Crystal & Space group & System & experimental value & Functional & Remark & Result \\
\hline
fluorite-type MgF2 & - & - & MgF2 (P42/mnm): optical gap 11.8 eV (single crystal) & PBE0@PBE & - & calculated band gap 9.3 eV \\
rutile ZnF2 & P42/mnm, #136 & - & - & r2SCAN & - & low-frequency dielectric constant 8 \\
PbGe2SnTe5 & P3m1 & - & - & rev-vdW-DF2 & - & lattice parameter a 4.266 Å; unit cell dimension c 17.23 Å; theoretical density 6.784 g/cc; ⟨dNN⟩ 2.957 Å; shortest Te–neighbor distance in the first coordination shell 2.875 Å; distance from tellurium to the furthest atom in its first coordination sphere 3.132 Å \\
Sn2GeSi3N8 & Pm, #6 & -2% equibiaxial strain in (001) & - & PBEsol & - & electron effective mass m* 0.35 m_e \\
Nb2C & P-3m1, #164 & - & Nb2C (phase not stated): formation enthalpy -195 kJ/mol (298 K) & PBE & doubtful: it includes the strain energy of another functional's geometry & enthalpy of formation -0.5 eV atom⁻¹ \\
ordered Cd0.5Zn0.5S & P63mc, #186 & +2% biaxial strain parallel to (10-10), zero out-of-plane strain & - & LDA & - & electron effective mass m* 0.13 m_e \\
ZrSn2PtSe8 & - & sheet, under an in-plane biaxial strain of +2.25% & - & PBE0@PBE & - & electron affinity χ 5.1 eV \\
double perovskite Ba2FeMoO6 & - & - & a = 8.06 Å (double perovskite) & PBE+U & - & lattice parameter a 8.131 Å \\
ordered Sn2.25Si0.75O4 & C222, #21 & - & - & MACE-MPA-0 (machine-learned potential) & - & bulk modulus 69 GPa \\
HfB2 & P6/mmm, #191 & fixed TaB2 cell & - & vdW-DF-cx & - & lowest zone-center optical phonon frequency (negative if imaginary) 503.4 cm^-1 \\
rock-salt HfN & Fm-3m, #225 & at p = 3 GPa & HfN (Fm-3m) at ambient pressure: volume 11.53 Å³/atom (diffraction) & LDA & - & cell volume per atom 11 Å³ per atom \\
Cd3SeTe2 & Imm2 & -1.5% biaxial strain in the (010) plane & - & PBEsol & - & calculated band gap 0.5 eV \\